Relaxed structures from a DFT study of interstitial Mg in ZnS (F-43m)

They can include metastable forms and reference structures, such as a clean host or a free molecule. Learned potentials proposed many of the starting structures, and made any amorphous part.

A periodic cell (MgS27Zn27, charge +2), relaxed in r2SCAN with forces of up to 0.16 eV/Å left:
55
Lattice="-8.0852 0 8.0852 0 8.0852 8.0852 -8.0852 8.0852 0" pbc="T T T"
Zn -0.071 0.068 0.071
Zn -2.635 2.633 0.065
Zn -5.397 5.401 0.201
Zn -2.626 0.07 2.628
Zn -0.068 2.63 2.632
Zn -5.381 2.711 2.709
Zn -8.074 5.403 2.71
Zn -2.709 5.379 2.711
Zn -5.404 8.074 2.71
S -4.045 4.038 4.049
S -6.734 6.728 4.049
S -9.433 9.426 4.062
Zn -5.385 0.201 5.384
Zn -8.075 2.711 5.401
Zn -2.708 2.711 5.384
Zn -10.588 5.394 5.391
Zn -5.392 5.39 5.394
Zn -0.198 5.406 5.401
Zn -8.073 8.073 5.382
Zn -2.71 8.075 5.405
Zn -5.394 10.589 5.388
S -6.737 4.036 6.74
S -4.046 6.73 6.739
S -9.413 6.756 6.766
S -12.104 9.448 6.764
S -6.759 9.407 6.76
S -9.45 12.102 6.761
Zn -5.399 2.711 8.075
Zn -8.073 5.382 8.073
Zn -2.709 5.4 8.073
Zn -10.77 8.1 8.1
Zn -5.382 8.075 8.072
Zn -8.093 10.774 8.096
S -9.433 4.051 9.434
S -6.763 6.758 9.413
S -14.81 9.427 9.434
S -9.435 9.435 9.438
S -4.057 9.425 9.436
S -12.108 12.104 9.417
S -9.435 14.801 9.436
S -12.103 6.756 9.461
S -6.759 12.102 9.458
Zn -5.396 5.393 10.59
Zn -8.099 8.101 10.769
Zn -10.777 10.776 10.777
S -9.457 6.759 12.105
S -12.108 9.403 12.11
S -6.763 9.452 12.106
S -14.837 12.111 12.125
S -9.413 12.102 12.109
S -12.121 14.82 12.125
Mg -13.479 13.472 13.481
S -9.432 9.428 14.813
S -12.12 12.11 14.838
S -14.828 14.827 14.835

A periodic cell (MgS27Zn27), relaxed in r2SCAN:
55
Lattice="-8.0852 0 8.0852 0 8.0852 8.0852 -8.0852 8.0852 0" pbc="T T T"
Zn -2.693 2.689 0.002
Zn -5.41 5.405 0.014
Zn -2.678 0.014 2.684
Zn -5.385 2.706 2.7
Zn -8.071 5.406 2.676
Zn -2.701 5.391 2.7
Zn -5.401 8.076 2.685
Zn -8.087 10.771 2.694
S -4.042 4.04 4.045
S -6.735 6.729 4.045
S -9.438 9.436 4.046
Zn -8.094 8.081 5.337
Zn -5.402 0.014 5.406
Zn -8.082 2.689 5.393
Zn -2.699 2.705 5.387
Zn -5.386 5.392 5.386
Zn -0.011 5.406 5.414
Zn -2.686 8.079 5.399
Zn -10.635 5.531 5.53
Zn -5.55 10.613 5.549
S -6.73 4.036 6.735
S -4.04 6.728 6.738
S -12.126 9.438 6.733
S -9.438 12.123 6.735
S -9.359 6.796 6.818
S -6.824 9.334 6.828
Zn -8.085 0.016 8.086
Zn -8.086 5.329 8.086
Zn -2.673 5.405 8.077
Zn -10.838 8.085 8.081
Zn -5.332 8.083 8.095
Zn -13.477 10.773 8.084
Zn -8.088 10.837 8.089
S -9.437 4.035 9.441
S -12.127 6.728 9.437
S -6.815 6.799 9.361
S -9.355 9.341 9.355
S -14.819 9.435 9.437
S -4.04 9.436 9.442
S -12.105 12.12 9.448
S -6.732 12.123 9.439
S -9.425 14.829 9.429
Zn -5.529 5.535 10.645
Zn -10.624 10.629 10.628
Zn -8.082 8.087 10.839
S -9.435 6.727 12.13
S -12.13 9.443 12.128
S -6.728 9.437 12.129
Mg -12.137 12.118 12.136
S -9.444 12.123 12.108
S -12.125 14.812 12.132
S -14.808 12.117 12.154
S -9.436 9.435 14.821
S -12.151 12.119 14.81
S -14.827 14.829 14.832

A periodic cell (MgS27Zn27, atomic moments summing to 1.1 μB), relaxed in r2SCAN with forces of up to 0.14 eV/Å left:
55
Lattice="-8.0852 0 8.0852 0 8.0852 8.0852 -8.0852 8.0852 0" pbc="T T T"
Zn -2.686 0.037 2.684
Zn -0.028 2.691 2.708
Zn -2.711 5.399 2.688
S -4.051 4.044 4.037
S -6.742 6.743 4.021
S -9.439 9.428 4.051
Zn -8.085 8.09 5.349
Zn -5.401 0.036 5.399
Zn -2.706 2.701 5.382
Zn -5.402 5.402 5.374
Zn -0.052 5.395 5.416
Zn -10.62 5.609 5.551
Zn -5.611 10.608 5.569
S -6.742 4.037 6.721
S -4.046 6.743 6.713
S -12.122 9.427 6.735
S -9.44 12.104 6.733
S -9.312 6.812 6.86
S -6.824 9.3 6.869
Zn -2.673 5.4 8.031
Zn -8.097 0.025 8.073
Zn -5.384 2.693 8.057
Zn -8.043 5.338 8.131
Zn -5.342 8.035 8.135
Zn -10.824 8.089 8.089
Zn -8.086 10.82 8.088
S -12.038 12.075 9.337
S -9.448 4.034 9.433
S -12.149 6.74 9.432
S -9.309 9.303 9.354
S -4.046 9.446 9.428
S -14.839 9.458 9.42
S -6.744 12.14 9.429
S -9.448 14.841 9.409
S -6.703 6.686 9.471
Zn -10.615 10.615 10.556
Zn -8.1 13.505 10.747
Zn -5.405 5.4 10.767
Zn -8.039 8.036 10.831
Zn -13.499 8.117 10.757
Zn -5.4 10.797 10.772
S -9.456 6.739 12.129
S -6.744 9.445 12.127
S -12.138 9.495 12.118
S -9.486 12.132 12.097
S -14.916 12.067 12.225
Mg -12.064 12.058 12.201
S -12.064 14.91 12.19
Zn -10.789 8.11 13.466
Zn -8.105 10.795 13.461
S -9.447 9.449 14.809
S -12.158 12.132 14.774
S -14.846 14.84 14.808
Zn -10.793 10.793 16.154
Zn -13.51 13.505 16.159

A periodic cell (MgS27Zn27, charge +1, atomic moments summing to 0.6 μB), relaxed in r2SCAN:
55
Lattice="-8.0852 0 8.0852 0 8.0852 8.0852 -8.0852 8.0852 0" pbc="T T T"
Zn -2.684 2.682 0.005
Zn -5.412 5.41 0.014
Zn -2.674 0.011 2.679
Zn -5.385 2.707 2.7
Zn -0.004 2.68 2.686
Zn -8.074 5.411 2.674
Zn -2.703 5.387 2.703
Zn -5.407 8.077 2.68
S -4.043 4.037 4.046
S -6.734 6.729 4.044
S -9.438 9.436 4.044
Zn -8.09 8.084 5.335
Zn -5.408 0.013 5.411
Zn -8.081 2.681 5.403
Zn -2.699 2.706 5.387
Zn -5.384 5.39 5.384
Zn -0.011 5.41 5.415
Zn -2.68 8.079 5.406
Zn -10.631 5.544 5.538
Zn -5.552 10.62 5.551
S -6.729 4.034 6.732
S -4.039 6.728 6.736
S -12.128 9.438 6.732
S -9.436 12.125 6.736
S -9.355 6.802 6.821
S -6.816 9.341 6.821
Zn -8.084 0.007 8.085
Zn -5.402 2.68 8.082
Zn -8.085 5.323 8.087
Zn -2.672 5.41 8.076
Zn -10.841 8.087 8.084
Zn -5.329 8.085 8.091
Zn -8.086 10.835 8.088
S -9.439 4.034 9.443
S -12.128 6.728 9.44
S -6.817 6.804 9.357
S -9.357 9.345 9.36
S -14.823 9.43 9.435
S -4.039 9.435 9.443
S -6.733 12.124 9.439
S -9.428 14.824 9.43
S -12.116 12.121 9.468
Zn -5.537 5.545 10.635
Zn -10.623 10.63 10.624
Zn -8.084 8.088 10.843
S -9.437 6.726 12.131
S -6.728 9.438 12.131
S -12.129 9.46 12.129
S -14.789 12.12 12.143
Mg -12.132 12.117 12.134
S -9.464 12.123 12.12
S -12.126 14.788 12.132
S -9.434 9.43 14.825
S -12.139 12.122 14.792
S -14.824 14.823 14.829

A periodic cell (MgS64Zn64, charge +2), relaxed in r2SCAN:
129
Lattice="-10.7802 0 10.7802 0 10.7802 10.7802 -10.7802 10.7802 0" pbc="T T T"
Zn -2.694 2.695 0.006
Zn -0.085 0.086 0.085
Zn -5.306 5.307 0.084
Zn -8.084 8.087 0.204
Zn -2.694 0.007 2.695
Zn -5.384 2.695 2.697
Zn -0.005 2.695 2.694
Zn -8.08 5.385 2.726
Zn -2.695 5.387 2.696
Zn -10.787 8.091 2.727
Zn -5.381 8.084 2.726
Zn -8.088 10.791 2.727
S -4.043 4.043 4.044
S -6.737 6.738 4.047
S -9.43 9.432 4.048
S -12.126 12.126 4.045
Zn -5.305 0.085 5.305
Zn -0.084 5.307 5.306
Zn -8.081 2.729 5.383
Zn -2.697 2.695 5.386
Zn -10.775 5.396 5.395
Zn -5.391 5.393 5.392
Zn -13.444 8.091 5.384
Zn -8.084 8.086 5.399
Zn -2.725 8.083 5.383
Zn -10.779 10.78 5.392
Zn -5.394 10.777 5.395
Zn -8.089 13.447 5.383
S -6.738 4.046 6.74
S -9.432 6.737 6.738
S -4.046 6.738 6.739
S -12.123 9.431 6.741
S -6.737 9.432 6.738
S -9.431 12.124 6.739
S -12.133 14.817 6.75
S -14.819 12.131 6.754
Zn -8.085 0.207 8.086
Zn -10.787 2.729 8.089
Zn -5.381 2.728 8.083
Zn -13.445 5.385 8.09
Zn -8.085 5.4 8.085
Zn -2.724 5.385 8.081
Zn -15.966 8.088 8.086
Zn -10.771 8.086 8.086
Zn -5.399 8.086 8.085
Zn -0.204 8.087 8.085
Zn -13.443 10.791 8.083
Zn -8.085 10.773 8.086
Zn -2.726 10.791 8.088
Zn -10.787 13.448 8.081
Zn -5.383 13.447 8.09
Zn -8.086 15.97 8.084
S -9.431 4.046 9.433
S -12.124 6.738 9.433
S -6.737 6.737 9.434
S -9.432 9.432 9.434
S -4.046 9.431 9.431
S -12.127 12.13 9.442
S -6.738 12.123 9.433
S -14.82 14.823 9.442
S -14.793 9.457 9.458
S -17.493 12.156 9.458
S -9.455 14.795 9.457
S -12.155 17.494 9.456
Zn -8.088 2.728 10.789
Zn -10.779 5.393 10.779
Zn -5.394 5.396 10.776
Zn -13.444 8.083 10.789
Zn -8.085 8.086 10.772
Zn -2.725 8.091 10.788
Zn -16.155 10.796 10.795
Zn -10.775 10.777 10.776
Zn -5.391 10.779 10.779
Zn -8.08 13.448 10.788
Zn -13.475 13.477 10.785
Zn -10.794 16.158 10.795
S -12.127 4.043 12.128
S -9.432 6.738 12.125
S -14.818 6.75 12.133
S -12.128 9.441 12.13
S -6.739 9.431 12.124
S -20.197 12.131 12.132
S -14.819 12.131 12.132
S -9.441 12.13 12.129
S -4.043 12.126 12.127
S -17.509 14.823 12.13
S -12.13 14.82 12.132
S -6.749 14.817 12.134
S -14.821 17.51 12.129
S -12.132 20.199 12.133
S -17.493 9.457 12.157
S -9.455 17.494 12.156
Zn -8.089 5.384 13.446
Zn -10.788 8.083 13.445
Zn -5.383 8.091 13.445
Zn -8.082 10.79 13.444
Zn -13.475 10.786 13.476
Zn -16.166 13.478 13.476
Zn -10.784 13.478 13.476
Zn -13.475 16.169 13.475
S -12.131 6.751 14.82
S -14.821 9.441 14.822
S -9.457 9.457 14.795
S -17.508 12.13 14.823
S -12.131 12.131 14.82
S -6.753 12.131 14.82
S -20.2 14.817 14.818
S -14.818 14.82 14.82
S -9.44 14.823 14.822
S -17.494 17.494 14.796
S -12.128 17.51 14.823
S -14.817 20.199 14.818
Zn -8.085 8.088 15.967
Zn -10.795 10.797 16.156
Zn -13.475 13.478 16.167
Zn -16.155 16.157 16.156
S -12.156 9.456 17.494
S -14.822 12.13 17.51
S -9.457 12.156 17.494
S -17.494 14.795 17.495
S -12.129 14.823 17.511
S -20.226 17.503 17.503
S -14.794 17.494 17.495
S -17.505 20.226 17.507
Mg -18.864 18.865 18.866
S -12.131 12.132 20.198
S -14.817 14.817 20.202
S -17.502 17.502 20.228
S -20.225 20.224 20.227

A periodic cell (MgS27Zn27, charge +2), relaxed in r2SCAN:
55
Lattice="-8.0852 0 8.0852 0 8.0852 8.0852 -8.0852 8.0852 0" pbc="T T T"
Zn -0.012 0.014 0.015
Zn -2.687 2.688 0.019
Zn -5.427 5.429 0.029
Zn -2.677 0.029 2.681
Zn -5.395 2.716 2.717
Zn -0.016 2.688 2.689
Zn -8.086 5.425 2.686
Zn -2.715 5.394 2.718
Zn -5.424 8.09 2.691
S -4.055 4.049 4.059
S -6.744 6.737 4.058
S -9.448 9.448 4.057
Zn -8.096 8.099 5.347
Zn -5.429 0.026 5.432
Zn -8.09 2.684 5.426
Zn -2.714 2.716 5.397
Zn -5.395 5.395 5.397
Zn -0.025 5.431 5.431
Zn -2.69 8.091 5.426
Zn -10.625 5.572 5.541
Zn -5.577 10.662 5.578
S -6.742 4.045 6.746
S -4.053 6.738 6.748
S -12.141 9.446 6.746
S -9.45 12.136 6.747
S -9.364 6.821 6.838
S -6.826 9.365 6.831
Zn -5.424 2.685 8.091
Zn -8.097 5.334 8.1
Zn -2.682 5.426 8.087
Zn -10.856 8.098 8.103
Zn -5.342 8.101 8.098
Zn -8.104 10.849 8.107
S -6.834 6.825 9.366
S -14.835 9.437 9.447
S -9.378 9.364 9.382
S -9.442 14.831 9.445
S -9.451 4.047 9.455
S -12.142 6.737 9.459
S -4.052 9.447 9.454
S -12.14 12.133 9.496
S -6.743 12.136 9.455
Zn -5.542 5.577 10.631
Zn -10.645 10.638 10.643
Zn -8.102 8.099 10.858
S -9.454 6.738 12.147
S -6.743 9.445 12.145
S -14.787 12.141 12.144
S -9.492 12.131 12.144
S -12.137 14.786 12.141
S -12.147 9.489 12.151
Mg -12.15 12.129 12.151
S -9.444 9.437 14.84
S -12.137 12.14 14.791
S -14.836 14.834 14.843

A periodic cell (MgS27Zn27, charge +2), relaxed in HSE06:
55
Lattice="-8.0852 0 8.0852 0 8.0852 8.0852 -8.0852 8.0852 0" pbc="T T T"
Zn -0.072 0.076 0.073
Zn -2.633 2.634 0.066
Zn -5.395 5.398 0.19
Zn -2.626 0.072 2.624
Zn -0.067 2.632 2.632
Zn -5.382 2.712 2.711
Zn -8.075 5.396 2.713
Zn -2.711 5.383 2.714
Zn -5.398 8.071 2.716
S -6.738 6.729 4.049
S -4.045 4.04 4.051
S -9.431 9.424 4.063
Zn -5.387 0.193 5.39
Zn -8.072 2.71 5.403
Zn -2.706 2.71 5.383
Zn -10.595 5.396 5.392
Zn -5.391 5.394 5.39
Zn -0.191 5.397 5.398
Zn -8.072 8.072 5.386
Zn -2.715 8.073 5.398
Zn -5.397 10.595 5.392
S -6.733 4.044 6.736
S -4.045 6.726 6.737
S -9.411 6.755 6.767
S -6.76 9.405 6.766
S -12.103 9.452 6.766
S -9.457 12.104 6.765
Zn -5.404 2.708 8.074
Zn -8.073 5.381 8.074
Zn -2.712 5.4 8.079
Zn -10.771 8.097 8.097
Zn -5.382 8.07 8.073
Zn -8.094 10.777 8.094
S -9.436 4.059 9.438
S -6.765 6.757 9.414
S -14.803 9.425 9.444
S -9.434 9.433 9.432
S -4.064 9.429 9.434
S -12.111 12.098 9.415
S -9.429 14.8 9.436
S -12.103 6.756 9.457
S -6.758 12.102 9.456
Zn -5.391 5.395 10.593
Zn -8.098 8.1 10.771
Zn -10.773 10.776 10.774
S -9.454 6.757 12.107
S -12.108 9.413 12.11
S -6.762 9.449 12.107
S -14.833 12.109 12.117
S -9.415 12.1 12.115
S -12.116 14.828 12.118
Mg -13.477 13.474 13.479
S -9.439 9.427 14.804
S -12.116 12.106 14.837
S -14.838 14.829 14.84

A periodic cell (MgS27Zn27, charge +1, net moment 1 μB), relaxed in HSE06:
55
Lattice="-8.0852 0 8.0852 0 8.0852 8.0852 -8.0852 8.0852 0" pbc="T T T"
Zn -0.092 0.087 0.093
Zn -5.462 5.375 0.207
Zn -2.609 0.084 2.609
Zn -5.373 2.684 2.731
Zn -2.717 5.405 2.718
Zn -5.407 8.089 2.715
S -6.746 6.728 4.038
S -9.41 9.454 4.044
S -4.049 4.045 4.053
Zn -10.575 5.378 5.325
Zn -5.389 0.126 5.396
Zn -8.057 2.686 5.412
Zn -2.725 2.684 5.375
Zn -5.392 5.405 5.392
Zn -8.072 8.09 5.377
Zn -2.711 8.089 5.407
Zn -5.397 10.694 5.394
Zn -0.209 5.374 5.465
S -6.732 4.045 6.735
S -9.412 6.748 6.738
S -4.035 6.727 6.747
S -6.741 9.419 6.748
S -12.117 9.448 6.754
S -9.492 12.043 6.777
Zn -10.753 2.713 8.117
Zn -5.41 2.686 8.061
Zn -8.069 5.403 8.07
Zn -10.803 8.072 8.07
Zn -5.374 8.087 8.076
Zn -8.103 10.742 8.105
Zn -10.781 13.474 8.094
S -9.434 4.09 9.44
S -6.738 6.748 9.416
S -9.431 9.365 9.431
S -4.043 9.457 9.414
S -12.095 12.04 9.383
S -9.431 14.803 9.439
S -12.137 6.744 9.456
S -14.824 9.454 9.463
S -6.768 12.042 9.493
Zn -5.322 5.379 10.573
Zn -8.114 2.713 10.756
Zn -8.07 8.075 10.803
Zn -10.762 10.738 10.764
Zn -8.089 13.469 10.783
S -11.906 14.686 11.907
S -9.452 6.743 12.138
S -12.127 9.427 12.131
S -6.749 9.444 12.123
S -9.381 12.041 12.102
S -14.802 12.188 12.149
Mg -13.476 13.753 13.479
S -9.459 9.456 14.826
S -12.147 12.181 14.805
S -15.049 14.689 15.049

A periodic cell (MgS27Zn27, net moment 2 μB), relaxed in HSE06 with forces of up to 0.10 eV/Å left:
55
Lattice="-8.0852 0 8.0852 0 8.0852 8.0852 -8.0852 8.0852 0" pbc="T T T"
Zn -2.687 0.033 2.682
Zn -5.398 2.715 2.688
Zn -0.03 2.699 2.707
Zn -2.716 5.397 2.691
S -4.045 4.037 4.043
S -6.744 6.742 4.026
S -9.44 9.429 4.044
Zn -5.405 0.031 5.398
Zn -2.703 2.695 5.386
Zn -5.398 5.398 5.37
Zn -0.046 5.4 5.411
Zn -8.088 8.09 5.35
Zn -10.617 5.615 5.553
Zn -5.617 10.604 5.572
S -6.741 4.033 6.711
S -4.04 6.742 6.707
S -12.13 9.428 6.734
S -9.442 12.114 6.731
S -9.3 6.807 6.873
S -6.823 9.288 6.879
Zn -2.677 5.404 8.037
Zn -8.091 0.027 8.079
Zn -5.382 2.701 8.055
Zn -8.038 5.324 8.135
Zn -5.33 8.033 8.138
Zn -10.823 8.09 8.086
Zn -8.089 10.82 8.087
Zn -5.429 13.506 8.078
S -12.031 12.067 9.342
S -9.459 4.032 9.434
S -12.146 6.742 9.43
S -9.298 9.29 9.354
S -14.839 9.473 9.418
S -4.041 9.451 9.431
S -6.745 12.136 9.428
S -9.448 14.845 9.406
S -6.713 6.699 9.461
Zn -10.61 10.611 10.552
Zn -13.509 8.113 10.747
Zn -8.096 13.508 10.741
Zn -5.409 5.401 10.763
Zn -8.036 8.034 10.843
S -9.464 6.739 12.133
S -12.15 9.491 12.106
S -6.74 9.451 12.131
S -9.485 12.141 12.088
Mg -12.05 12.045 12.216
S -14.912 12.06 12.23
S -12.063 14.906 12.192
Zn -10.792 8.122 13.463
Zn -8.115 10.798 13.454
S -9.444 9.448 14.813
S -12.167 12.14 14.774
S -14.848 14.843 14.81
Zn -10.801 10.797 16.144

A periodic cell (MgS27Zn27), relaxed in HSE06 with forces of up to 0.12 eV/Å left:
55
Lattice="-8.0852 0 8.0852 0 8.0852 8.0852 -8.0852 8.0852 0" pbc="T T T"
Zn -2.68 0.054 2.688
Zn -5.39 2.708 2.696
Zn -0.033 2.694 2.711
Zn -2.711 5.396 2.696
S -4.042 4.036 4.046
S -6.745 6.739 4.032
S -9.428 9.427 4.056
Zn -5.4 0.052 5.404
Zn -2.701 2.689 5.388
Zn -5.392 5.397 5.376
Zn -0.058 5.401 5.418
Zn -8.094 8.081 5.356
Zn -10.674 5.612 5.496
Zn -5.626 10.651 5.534
S -6.741 4.038 6.721
S -4.042 6.741 6.715
S -12.119 9.425 6.745
S -9.437 12.104 6.734
S -9.336 6.762 6.839
S -6.79 9.304 6.854
Zn -2.667 5.404 8.026
Zn -8.092 0.037 8.078
Zn -5.379 2.696 8.052
Zn -8.036 5.33 8.136
Zn -5.326 8.03 8.14
Zn -10.818 8.081 8.08
Zn -8.092 10.815 8.083
Zn -5.438 13.515 8.086
S -12.034 12.076 9.313
S -9.45 4.037 9.433
S -12.141 6.739 9.428
S -9.323 9.306 9.385
S -14.833 9.464 9.424
S -4.043 9.451 9.427
S -6.744 12.13 9.43
S -9.444 14.848 9.407
S -6.71 6.7 9.464
Zn -10.642 10.656 10.548
Zn -13.509 8.095 10.75
Zn -8.088 13.515 10.736
Zn -5.399 5.39 10.768
Zn -8.033 8.031 10.847
S -9.457 6.738 12.131
S -12.144 9.445 12.114
S -6.744 9.453 12.129
S -9.437 12.133 12.09
Mg -12.053 12.034 12.211
S -14.937 12.073 12.223
S -12.083 14.94 12.172
Zn -10.788 8.098 13.468
Zn -8.096 10.792 13.463
S -9.449 9.452 14.808
S -12.168 12.132 14.823
S -14.849 14.847 14.812
Zn -10.791 10.791 16.162

A periodic cell (MgS27Zn27, charge +1, net moment 1 μB), relaxed in HSE06:
55
Lattice="-8.0852 0 8.0852 0 8.0852 8.0852 -8.0852 8.0852 0" pbc="T T T"
Zn -5.412 5.405 0.009
Zn -2.68 0.017 2.685
Zn -5.382 2.702 2.707
Zn -8.075 5.405 2.677
Zn -2.696 5.391 2.699
Zn -5.402 8.082 2.686
Zn -8.087 10.767 2.692
S -4.041 4.048 4.042
S -6.731 6.725 4.039
S -9.436 9.435 4.047
Zn -8.087 8.081 5.333
Zn -5.402 0.016 5.404
Zn -8.084 2.688 5.396
Zn -2.706 2.704 5.383
Zn -5.387 5.388 5.388
Zn -0.008 5.404 5.414
Zn -2.686 8.083 5.402
Zn -10.634 5.541 5.535
Zn -5.553 10.623 5.552
S -6.736 4.032 6.74
S -4.037 6.726 6.736
S -12.128 9.433 6.738
S -9.442 12.122 6.729
S -9.358 6.8 6.816
S -6.817 9.342 6.823
Zn -8.087 0.011 8.087
Zn -8.086 5.329 8.089
Zn -2.673 5.404 8.076
Zn -10.841 8.082 8.088
Zn -5.329 8.082 8.089
Zn -13.479 10.771 8.084
Zn -8.085 10.843 8.088
Zn -2.689 10.769 8.086
S -9.435 4.029 9.438
S -12.136 6.725 9.441
S -6.81 6.8 9.361
S -9.353 9.345 9.357
S -14.819 9.434 9.435
S -4.04 9.434 9.438
S -6.726 12.124 9.446
S -9.431 14.826 9.434
S -12.111 12.121 9.471
Zn -5.532 5.54 10.64
Zn -10.621 10.629 10.622
Zn -8.085 8.082 10.841
S -9.436 6.728 12.139
S -6.737 9.432 12.132
S -12.129 9.472 12.13
S -14.786 12.117 12.146
Mg -12.132 12.118 12.133
S -9.471 12.122 12.115
S -12.123 14.788 12.131
S -9.432 9.434 14.82
S -12.142 12.119 14.787
S -14.825 14.83 14.826

A periodic cell (MgS27Zn27, charge +2), relaxed in DD-RSH-CAM with forces of up to 0.10 eV/Å left:
55
Lattice="-8.0852 0 8.0852 0 8.0852 8.0852 -8.0852 8.0852 0" pbc="T T T"
Zn -0.061 0.065 0.062
Zn -2.644 2.643 0.055
Zn -5.394 5.397 0.194
Zn -2.637 0.06 2.635
Zn -0.057 2.642 2.643
Zn -5.382 2.71 2.711
Zn -8.075 5.396 2.712
Zn -2.71 5.382 2.713
Zn -5.398 8.071 2.715
S -6.738 6.729 4.048
S -4.045 4.041 4.051
S -9.431 9.425 4.061
Zn -5.387 0.197 5.39
Zn -8.073 2.708 5.403
Zn -2.705 2.709 5.383
Zn -10.591 5.396 5.393
Zn -5.391 5.393 5.39
Zn -0.195 5.397 5.397
Zn -8.073 8.072 5.386
Zn -2.714 8.073 5.399
Zn -5.396 10.592 5.392
S -6.733 4.044 6.736
S -4.045 6.727 6.737
S -9.409 6.759 6.769
S -6.763 9.405 6.769
S -12.1 9.454 6.769
S -9.458 12.101 6.767
Zn -5.404 2.707 8.075
Zn -8.073 5.38 8.074
Zn -2.711 5.399 8.08
Zn -10.77 8.098 8.098
Zn -5.381 8.07 8.074
Zn -8.095 10.775 8.096
S -9.436 4.057 9.438
S -6.769 6.761 9.412
S -14.805 9.426 9.443
S -9.434 9.434 9.432
S -4.062 9.429 9.434
S -12.108 12.095 9.414
S -9.429 14.802 9.436
S -12.1 6.76 9.459
S -6.761 12.1 9.457
Zn -5.392 5.394 10.589
Zn -8.1 8.1 10.769
Zn -10.772 10.774 10.773
S -9.456 6.761 12.103
S -12.105 9.412 12.107
S -6.765 9.451 12.103
S -14.823 12.122 12.129
S -9.413 12.098 12.112
S -12.129 14.817 12.13
Mg -13.477 13.474 13.479
S -9.439 9.427 14.806
S -12.128 12.119 14.826
S -14.825 14.819 14.827

A periodic cell (MgS27Zn27, charge +1, net moment 1 μB), relaxed in DD-RSH-CAM with forces of up to 0.12 eV/Å left:
55
Lattice="-8.0852 0 8.0852 0 8.0852 8.0852 -8.0852 8.0852 0" pbc="T T T"
Zn -0.087 0.086 0.088
Zn -5.459 5.373 0.21
Zn -2.613 0.084 2.614
Zn -5.37 2.681 2.733
Zn -2.715 5.405 2.716
Zn -5.407 8.089 2.715
S -6.747 6.728 4.038
S -9.406 9.458 4.043
S -4.048 4.048 4.053
Zn -10.571 5.376 5.328
Zn -5.389 0.115 5.396
Zn -8.054 2.683 5.415
Zn -2.727 2.681 5.373
Zn -5.392 5.405 5.392
Zn -8.072 8.089 5.376
Zn -2.711 8.089 5.408
Zn -5.397 10.69 5.394
Zn -0.213 5.372 5.462
S -6.733 4.049 6.736
S -4.035 6.727 6.748
S -9.41 6.752 6.74
S -12.12 9.443 6.751
S -6.743 9.419 6.75
S -9.495 12.038 6.778
Zn -10.763 2.724 8.107
Zn -5.413 2.682 8.058
Zn -8.071 5.404 8.072
Zn -10.803 8.07 8.069
Zn -5.373 8.087 8.075
Zn -8.104 10.739 8.107
Zn -10.779 13.473 8.095
S -9.434 4.087 9.44
S -6.741 6.752 9.414
S -9.432 9.362 9.431
S -4.042 9.461 9.41
S -12.094 12.036 9.38
S -9.431 14.807 9.439
S -12.134 6.748 9.458
S -14.825 9.458 9.466
S -6.769 12.037 9.495
Zn -5.325 5.377 10.569
Zn -8.104 2.724 10.766
Zn -8.069 8.073 10.804
Zn -10.76 10.735 10.763
Zn -8.09 13.468 10.781
S -11.918 14.689 11.919
S -9.454 6.747 12.135
S -12.125 9.427 12.129
S -6.746 9.439 12.126
S -9.378 12.037 12.1
S -14.793 12.2 12.157
Mg -13.476 13.743 13.48
S -9.462 9.46 14.826
S -12.155 12.193 14.796
S -15.037 14.691 15.038

A periodic cell (MgS27Zn27, net moment 2 μB), relaxed in DD-RSH-CAM:
55
Lattice="-8.0852 0 8.0852 0 8.0852 8.0852 -8.0852 8.0852 0" pbc="T T T"
Zn -2.691 0.031 2.683
Zn -5.398 2.711 2.688
Zn -0.028 2.706 2.715
Zn -2.715 5.396 2.691
S -4.048 4.041 4.04
S -6.74 6.741 4.016
S -9.437 9.426 4.05
Zn -8.081 8.086 5.347
Zn -5.402 0.029 5.395
Zn -2.705 2.693 5.384
Zn -5.398 5.398 5.371
Zn -0.049 5.402 5.407
Zn -10.614 5.621 5.557
Zn -5.63 10.588 5.574
S -6.74 4.038 6.714
S -4.045 6.747 6.707
S -12.122 9.425 6.737
S -9.443 12.109 6.73
S -9.297 6.815 6.876
S -6.836 9.281 6.895
Zn -2.68 5.406 8.035
Zn -8.095 0.034 8.075
Zn -5.375 2.707 8.057
Zn -8.037 5.323 8.137
Zn -5.333 8.027 8.144
Zn -10.826 8.085 8.094
Zn -8.086 10.827 8.09
S -9.283 9.284 9.342
S -9.457 4.037 9.434
S -12.156 6.739 9.435
S -14.842 9.481 9.415
S -4.043 9.45 9.428
S -12.04 12.085 9.367
S -6.739 12.145 9.433
S -9.449 14.849 9.405
S -6.707 6.687 9.467
Zn -10.611 10.595 10.538
Zn -13.507 8.127 10.749
Zn -8.107 13.503 10.746
Zn -5.404 5.393 10.767
Zn -8.03 8.028 10.839
S -9.462 6.745 12.13
S -6.744 9.45 12.13
S -12.145 9.509 12.112
S -9.509 12.136 12.093
Mg -12.038 12.022 12.228
S -14.886 12.076 12.223
S -12.071 14.881 12.183
Zn -10.796 8.124 13.46
Zn -8.116 10.803 13.451
S -12.161 12.136 14.75
S -9.45 9.457 14.806
S -14.85 14.846 14.808
Zn -10.804 10.802 16.143
Zn -13.508 13.502 16.152
